Simulation summary

At the DFT (PBE) level, tetragonal ZrTiN2 [No. 123] shows a volume of 11.0 Å³/atom.
At the MACE-MPA-0 (machine-learned potential) level, orthorhombic TiTa [No. 65] shows a volume of 17.5 Å³/atom.
According to DFT (PBE), rhombohedral In2NAs [No. 160] (ε_biax = -1.5% in the (11-20) plane) has a volume of 21.9 Å³/atom.
According to AM05, cubic HfZr3S8 [No. 215] has a volume of 20.0 Å³/atom.
According to DFT (PBEsol), CsNaPb2Br6 [P4/mmm] (at 3 GPa) has a volume of 35.8 Å³/atom.
As measured, Li3N (P6/mmm) has a volume of 11.36 Å³/atom (diffraction). According to MS2, beta-Li3N has a volume of 8.2 Å³/atom.
According to DFT (PBE), tetragonal Mn2Co3Ni3 [No. 115] has a volume of 11.1 Å³/atom.
At the GFN1-xTB (tight binding) level, rhombohedral Ti2CN [No. 166] (ε_biax = +3% in the (0001) plane) shows a volume of 9.9 Å³/atom.
At the DFT (PBEsol) level, monoclinic IrCoSi2 [No. 4] (+2.4% axial strain in the [001] direction) shows a volume of 12.1 Å³/atom.
According to PET-OMat-S (machine-learned potential), hexagonal Fe2Mo [No. 194] has a volume of 12.2 Å³/atom.
In the lab, Rb2MnTe2 (Ibam) shows a volume of 39.08 Å³/atom (diffraction). At the MACE-MPA-0 (machine-learned potential) level, orthorhombic Rb2MnTe2 [No. 72] shows a volume of 41.0 Å³/atom.
At the rev-vdW-DF2 level, trigonal Ge2SbAsTe5 [No. 156] shows a volume of 28.8 Å³/atom.
Experiment gives unstrained SiC (51-layer polytype, R3m) a volume of 10.34 Å³/atom (diffraction). At the Tersoff (force field) level, 51R-SiC (+1.5% axial strain in the [0001] direction) shows a volume of 10.2 Å³/atom.
At the DFT (PBEsol) level, trigonal ZnSiN2 [No. 156] (ε_biax = -0.75% in the (0001) plane) shows a volume of 10.3 Å³/atom.
At the SevenNet-l3i5 (machine-learned potential) level, orthorhombic TaNbO4 [No. 65] (6 GPa) shows a volume of 11.9 Å³/atom.
According to EAM (force field), cubic Mo2Co [No. 225] has a volume of 17.1 Å³/atom.